crystal & symmetry & case & method & remark & result & experiment \\
\hline
YHfZr$_2$ & Pmm2 & - & PW91 & - & calculated bandgap energy 0.00 eV & - \\
ordered Hf$_{0.5}$Ti$_{0.5}$WO$_4$ & Cmmm & - & PET-MAD-S 1.6 (machine-learned potential) & - & wavenumber of the lowest-lying optical phonon at the Brillouin zone centre (negative if imaginary) 91.72 cm^-1 & - \\
ordered Hf$_{0.5}$Zr$_{0.5}$SSe & P2/m & two-dimensional (2D) nanosheet, 2L & PBE+D3(BJ) & - & valence band maximum below the vacuum level 5.76 eV & - \\
rubidium hexafluoroarsenate(V) & R$\bar{3}$ & $\mathrm{V_{F}}^{×}$, 24-atom simulation cell, with respect to the elemental phases & DFT (r2SCAN) & - & energy of formation 4.27 eV & - \\
elemental iron & - & (110)-oriented slab, roughly 14 Å in thickness, outermost Fe sites occupied by Ru & DFT (PBEsol) & - & near-Fermi-level density of states (DOS, window half-width ≈ 0.2 eV) 1.094 states/eV per atom; degree of spin polarisation around E$_F$ 20.77 %; maximum site-projected spin moment 2.313 Bohr magnetons & - \\
fcc palladium (110) & - & d$_{slab}$ = 9.7 Å & revPBE & doubtful: it includes the strain energy of another functional's geometry & surface energy 1.43 J m-2 & Pd (fcc, Fm-3m): mean surface energy = 2.1 J/m² \\
ordered GaP$_{0.5}$As$_{0.5}$ (110) & Pmc2$_1$ & d$_{slab}$ = 10.3 Å & HSE06@PBE & - & calculated minimum direct energy gap 1.938 eV & GaP0.5As0.5 (alloy, F-43m): smallest direct gap = 2.04 eV (polycrystal, 1e+17 carriers per cm³, 300 K, electroreflectance) \\
Re$_2$C & P6$_3$/mmc & $\mathrm{C_{Re}}^{×}$, 24-atom simulation cell, Re-rich chemical potentials & SevenNet-l3i5 (machine-learned potential) & - & energy of formation 4.72 eV & - \\
PbSnSSe (11$\bar{2}$0) & R3m & d$_{slab}$ = 4.3 Å & r2SCAN+rVV10 & - & electron affinity 3.31 eV & - \\
A15 triniobium aluminide & - & $\mathrm{W_{Nb}}$, site fraction 1/24 & DFT (PBEsol) & - & near-Fermi-level density of states (DOS, window half-width ≈ 0.4 eV) 1.223 states/eV per atom & - \\
MnPS3 & C2/m & - & r2SCAN+rVV10 & not the ground state & maximum site-projected spin moment 4.382 Bohr magnetons & ordered moment = 4.43 μB (for Mn, by neutron diffraction) \\
MoSeTe & P6$_3$mc & - & PBE+D2 & - & calculated widest gap in the density of states around E$_F$ 0.641 eV; calculated gap between the highest occupied and lowest unoccupied levels 0.641 eV & - \\